DFT results

columbite-type nickel niobate was studied in vdW-DF2, where its spin magnetic moment of Ni equals 1.56 μ_B.
karrooite (MgTi2O5) (Cmcm) was studied in PET-OMATPES (a learned potential that was trained on r2SCAN), at its own relaxed structure and not DFT's, where its formation energy per atom equals -3.2 eV/atom. Experimentally, it has a formation enthalpy of -2508 kJ/mol, or -3.249 eV/atom (powder, 298 K, quoted from thermochemical tables).